Compound & Space group & System & experiment & Theory & Remark & Calculated band gap E$_{g}$ [eV] \\
\hline
orthorhombic CsRbSbF$_{5}$ & #38 & +0.8% biaxial strain parallel to (100) & - & N12 & - & 4.98 \\
tetragonal ordered AuIn$_{0.5}$Ga$_{0.5}$S$_{2}$ & #82 & cell parameters taken from Ag$_{2}$InGaS$_{4}$ & - & HSE & - & 0.64 \\
orthorhombic intermetallic CoSn$_{4}$ & #68 & - & - & LDA & - & 0.00 \\
orthorhombic ordered In$_{0.5}$Al$_{0.5}$S & #62 & - & - & HSE & - & 1.18 \\
Au2Ga2SeTe3 & C2 & - & - & HSE & - & 0.24 \\
tetragonal thallium gallium aluminum arsenide (Tl$_{2}$Ga$_{2}$AlAs$_{5}$) & #119 & - & - & HSE & - & 0.22 \\
cubic intermetallic HfIrSn & #216 & - & - & LAK & - & 0.00 \\
hexagonal strontium antimonide (SrSb) & #194 & - & - & HSE & - & 0.00 \\
tetragonal barium gold oxide (BaAu$_{2}$O$_{4}$) & #88 & +1.2% axial strain in the [001] direction & - & WC & - & 1.43 \\
hexagonal intermetallic ScAu$_{5}$ & #189 & - & - & revTPSS & - & 0.00 \\
orthorhombic Cd$_{3}$Se$_{2}$Te & #25 & cell parameters taken from Hg$_{3}$Se$_{2}$Te & - & GW (G₀W₀@PBEsol) & - & 0.92 \\
rhombohedral ordered Sc$_{0.4}$Ga$_{0.2}$Al$_{0.4}$N & #160 & cell parameters taken from Sc$_{2}$InAl$_{2}$N$_{5}$ & - & HSE & - & 1.87 \\
Y2ScNa3O6 & C2/m & on the lattice of Y2ScCu3O6 & - & DD-r²SCANH & - & 4.69 \\
B1 zirconium nitride & - & +2.4% axial strain in the [001] direction & unstrained ZrN (Fm-3m): band gap 0 eV (a metal, no gap) & HSE & - & 0.00 \\
tetragonal ScMnAsO & #129 & +1% biaxial strain parallel to (001) & - & HISS & - & 0.00 \\
tetragonal Rb$_{2}$AsOF$_{5}$ & #107 & -1% biaxial strain parallel to (110) & - & HISS & - & 6.51 \\
trigonal zirconium vanadium niobium nitride (ZrVNbN$_{3}$) & #156 & - & - & GGA-PBEsol & - & 0.00 \\
Co3Ag2Ni3 & P3m1 & - & - & HSE12s & doubtful: the cell isn't fully relaxed & 0.00 \\
orthorhombic intermetallic LaIr & #63 & - & - & mBEEF & - & 0.00 \\
MnPt5 & P4/mmm & - & - & HSE & not the ground state & 0.00 \\
C15 NbCo$_{2}$ & #227 & +3% axial strain in the [111] direction & unstrained NbCo2 (MgCu2 type, Fd-3m): band gap 0 eV (a metal, no gap) & HSE12s & - & 0.00 \\
LaZn2P2 & I4/mmm & - & - & r²SCAN & - & 0.00 \\
monoclinic intermetallic Sr$_{2}$AuIn$_{3}$ & #8 & - & - & HISS & - & 0.00 \\
tetragonal intermetallic PdAu$_{2}$In & #123 & - & - & HSE & - & 0.00 \\